Simulation summary

Q: What does r2SCAN+D3(BJ)-ATM give for Br1 Cs1 O6 Pd1 (P312, no. 149)?
A: The energy of formation is -0.35 eV/atom.

Q: What does EAM (force field) give for Pd3Cu (P63/mmc)?
A: The volume is 14.2 Å³/atom.

Task: estimate the GW (G₀W₀@HSE06) result for Bi1 Cl6 Cs2 Li1 (Fm-3m, no. 225).
Answer: calculated smallest direct gap 6.320 eV

Q: What does DFT (r2SCAN) give for Au5 Ta1 (C2/m, no. 12) (+3% (001) biaxial strain) (remark: without LO-TO splitting)?
A: The top optical phonon is 149 cm-1.

Q: What does WC give for Ge4 Si1 Sn7 (P3m1, no. 156) (+2.4% (0001) biaxial strain)?
A: The density of states within about 0.4 eV of the Fermi level is 0.129 states/eV per atom.

Q: What does DFT-LDA give for Ag1 Al1 Se4 Zn2 (I-42m, no. 121)?
A: The energy of formation is -0.61 eV/atom.

Task: estimate the PET-OMat-S (machine-learned potential) result for Al3 La1 Pd4 (R-3m, no. 166).
Answer: elastic constant C44 31.77 GPa, Poisson's ratio (Hill average) 0.336, longitudinal speed of sound in a polycrystal 4.511 km/s, transverse speed of sound in a polycrystal 2.241 km/s and elastic Debye temperature 285.7 K

Q: What does DFT-LDA give for C4 Cr1 Nb3 (Pm-3m, no. 221)?
A: The volume is 10.4 Å³/atom.

Q: What does hybrid DFT (HSE06) give for Mg2 Se1 Te1 (P4/mmm, no. 123)?
A: The calculated band gap is 1.43 eV.

Task: estimate the DFT (PBEsol) result for Be1 Hg3 S4 (I-42m, no. 121).
Answer: elastic Debye temperature 217.0 K

Q: What does hybrid DFT (HSE06) give for Cd1 Cl4 Na2 (Cmmm, no. 65)?
A: The calculated smallest direct gap is 5.384 eV.

Q: What does N12 give for Al1 Ga1 In1 N3 (P3m1, no. 156)?
A: The calculated band gap is 1.04 eV.

Q: What does DFT (r2SCAN) give for Cu2 Ge1 S2 Te1 (Imm2, no. 44) (-1% [010] uniaxial strain)?
A: The longest distance from Te to its first shell of neighbours is 2.623 Å and the mean transverse strain is 0.264 %.

Task: estimate the vdW-DF2 result for As4 Mo1 Ta1 W2 (Pmm2, no. 25).
Answer: energy of formation 0.15 eV/atom

Q: What does MS-B86bl give for CuAu-ordered CuAlS2 (at 3 gigapascals)?
A: The volume is 18.0 Å³/atom.
When CuAlS2 (I-42d) at ambient pressure is measured, the volume is 18.57 Å³/atom (diffraction).

Task: estimate the DFT-LDA result for Mo2C (P-3m1) (remark: without LO-TO splitting).
Answer: top optical phonon 633 cm-1

Task: estimate the optB88-vdW result for Al2 Se5 (C2/m, no. 12) (-3% [010] uniaxial strain).
Answer: energy relative to the unstrained cell 6.442 meV/atom and uniaxial stress, positive in tension -2.702 GPa

Task: estimate the DFT (PBEsol) result for Ga3 N4 Y1 (I-42m, no. 121) (using the InGa3N4 cell parameters).
Answer: static permittivity 11.6

Task: estimate the DFT (r2SCAN) result for C5 Si4 Zr1 (I-4, no. 82) (using the TiSi4C5 cell parameters).
Answer: lowest optical phonon at the zone centre (negative if imaginary) 239.1 cm⁻¹

Q: What does DFT (r2SCAN) give for FeCuC5N6O (I4mm)?
A: The net moment is 0.07 μB/atom.

Task: estimate the BEEF-vdW result for Al2 La1 Ni1 (Cmcm, no. 63).
Answer: density of states within about 0.2 eV of the Fermi level 0.617 states/eV per atom

Task: estimate the DFT (r2SCAN) result for B1 N3 Ti4 (Pm-3m, no. 221) (using the Hf4BN3 cell parameters).
Answer: mean distance to the nearest neighbour 2.296 Å and mean distance from the Ti site to its 6 nearest neighbours 2.296 Å

Q: What does AM05 give for Cu1 In1 Y1 (P63/mmc, no. 194) (using the ScCuIn cell parameters)?
A: The density of states within about 0.2 eV of the Fermi level is 0.613 states/eV per atom.

Task: estimate the DD-r2SCANH+SOC result for Bi1 In2 Pt4 Sb1 Ti4 (I-4, no. 82) (+3% [110] uniaxial strain).
Answer: calculated band gap 0.97 eV